chalcopyrite As$_{2}$SnZn [I$\bar{4}$2d], ε$_{biax}$ = +0.5% in the (001) plane / HSE12s / computed band gap: 0.79 eV [experiment: unstrained As2SnZn (I-42d): band gap = 0.75 eV]
monoclinic AgAuS [P2$_{1}$/m] / r²SCANh / computed minimum direct band gap: 0.904 eV
hexagonal PtSc$_{3}$Si$_{2}$Zn$_{3}$ [P$\bar{6}$2m] / PET-MAD-S 1.6 (machine-learned potential) / single-crystal elastic constant C44: 75.12 GPa / Poisson's ratio from the Hill-averaged bulk and shear moduli: 0.253 / longitudinal sound velocity v$_{l}$ (polycrystalline): 5.322 km s⁻¹ / v$_{t}$ (polycrystal): 3.059 km s⁻¹ / θ$_{D}$ from the mean sound velocity: 394.9 K
rhombohedral Ba$_{8}$Ni$_{3}$Pt [R$\bar{3}$m] / r²SCAN / DOS within ~0.4 eV of E$_{F}$: 0.644 states/eV per atom / maximum zone-centre phonon frequency ω$_{max}$ of the modelled cell: 108.7 cm⁻¹ / mixing enthalpy with respect to R$\bar{3}$m Ba$_{2}$Pt and R$\bar{3}$m Ba$_{2}$Ni: 2.518 meV per atom
elpasolite F$_{6}$K$_{2}$LiSc [Fm$\bar{3}$m] / PET-MAD-S 1.6 (machine-learned potential) / volume per atom: 13.4 Å3/atom
α-cristobalite O$_{2}$Si / PBEsol / ΔH$_{f}$: -2.88 eV/atom [experiment: formation enthalpy = -3.142 eV/atom (α-cristobalite, 298 K)]
Ti4CoAg [P4/mmm] / WC (remark: doubtful: it includes the strain energy of another functional's geometry) / ΔH$_{f}$: -0.19 eV/atom
monoclinic Pd$_{3}$S$_{5}$Te [Cm] / LAK / computed band gap: 0.00 eV
cubic AuCa$_{3}$N [Pm$\bar{3}$m], -1.2% [001] uniaxial strain / PBEsol / DOS within ~0.2 eV of E$_{F}$: 0.502 states/eV per atom / total energy per atom referenced to zero strain: 1.105 meV per atom / tension-positive uniaxial stress: -1.377 GPa
trigonal Cu$_{2}$In$_{3}$ [P$\bar{3}$m1] / LDA / lowest ω$_{opt}$(Γ) (< 0 if imaginary): 78.62 cm⁻¹
orthorhombic Au$_{2}$InSnSr [Imm2] / OFR2 / DOS within ~0.2 eV of E$_{F}$: 0.431 states/eV per atom
tetragonal Ba$_{2}$Br$_{2}$MgS$_{2}$ [I4/mmm], ε$_{biax}$ = +2% in the (100) plane / PBEsol (remark: without LO-TO splitting) / highest Γ-point phonon frequency: 406 cm⁻¹